Crystal, Symmetry, Case, lab value, Functional, Remark, Average volume per atom [Å^3/atom]
rhombohedral Sn2NbSe3S3, R3, -, -, rev-vdW-DF2, -, 24.5
triclinic C2H5AsO2, P1, at a pressure of 4 GPa, -, rVV10, -, 9.1
CdO, Fm-3m, -1% biaxial strain in the (001) plane, unstrained CdO (Fm-3m): volume 12.94 Å³/atom (diffraction), PBEsol, -, 12.8
trigonal MnLiTl2H6, P-3m1, at a pressure of 2 GPa, -, PBEsol, -, 10.7
Rh6Pt, C2/m, -, -, MS1, -, 13.8
orthorhombic AgAuLa2Mg4, Amm2, ordered Amm2 structure with 67% unlike-atom pairs, -, r2SCAN, -, 24.9
orthorhombic Na2BaGeSSe3, Cmm2, -, -, r2SCAN, -, 26.8
CsGaCdCl6, P312, -, -, MS1, -, 32.9
orthorhombic C3N, Cmmm, -, -, optPBE-vdW, -, 12.8
NaSbSeTe, R3m, -, -, HSE06, -, 28.5
monoclinic ScLu3Ge4, Cm, -, -, r2SCAN+rVV10, -, 20.3
monoclinic TiW2S5Te, Cm, +0.5% (001) biaxial strain, -, rev-vdW-DF2, -, 20.0
orthorhombic RhCa2, Pnma, -, -, HISS, -, 25.6
monoclinic Au3Pd4Ta2, C2/m, -, -, PET-OMat-S (machine-learned potential), -, 16.3
tetragonal GaInAg2Te4, I-42m, -, -, B1WC, -, 31.0
triclinic TaVS4, P-1, -, -, PBEsol, -, 17.4
rhombohedral CoRu3Nb2, R-3m, -, -, MACE-MPA-0 (machine-learned potential), -, 14.8
Si3Ge5O16, P1, -, -, r2SCAN, -, 12.6
orthorhombic Au8TaZr, Cmmm, -, -, EAM (force field), doubtful: it relaxed to a cell whose proportions differ from the given one's by over 8%, 18.1
SiS2, C2221, -, SiS2 (I-42d): volume 21.34 Å³/atom (diffraction), rev-vdW-DF2, -, 23.5
triclinic NiLaO4, P-1, -, -, PBEsol, -, 12.8
tetragonal Pd2RuV, P4/mmm, -, -, TM, -, 13.9
triclinic ZrS2I2, P-1, +0.5% (001) biaxial strain, -, HSE06+D3, -, 32.0
MnB2, P6/mmm, +2.4% uniaxial strain along [0001], unstrained MnB2 (P6/mmm): volume 7.93 Å³/atom (diffraction), LDA, -, 7.3
orthorhombic CBrN, Pmmn, +0.8% (010) biaxial strain, -, PET-OMat-S+D3(BJ) (machine-learned potential), -, 22.3
tetragonal GaLu4Mg3, P4/mmm, -, -, PBEsol, -, 23.6
Ba2BiTaO6, C2/m, -, -, r2SCAN, -, 15.8
monoclinic NbTe2, C2/m, +2.25% uniaxial strain along [010], unstrained NbTe2 (C2/m): volume 26.20 Å³/atom (diffraction), r2SCAN, -, 27.8
rhombohedral HgCdS2, R3m, -, -, mBEEF, -, 26.0
D019 Fe3Ge, -, "ε_[0001] = -1.2%, uniaxial", unstrained Fe3Ge (P63/mmc): volume 12.21 Å³/atom (diffraction), r2SCAN, -, 12.2
orthorhombic SnPb2S3, Pmmn, -, -, LDA, -, 24.2
trigonal Zn2Ni2NbTi, P-3m1, -1.5% (0001) biaxial strain, -, SevenNet-l3i5 (machine-learned potential), -, 13.8